First-principles data

indium aluminum antimonide In3AlSb4 in R3m
functional: r²SCAN
cell volume per atom: 33.7 Å³/atom

cobalt platinum fluoride CoPtF6 in R-3, +1.6% (10-10) biaxial strain
functional: SevenNet-l3i5 (machine-learned potential)
cell volume per atom: 13.5 Å³/atom
measured: unstrained CoPtF6 (R-3): volume 12.46 Å³/atom (diffraction)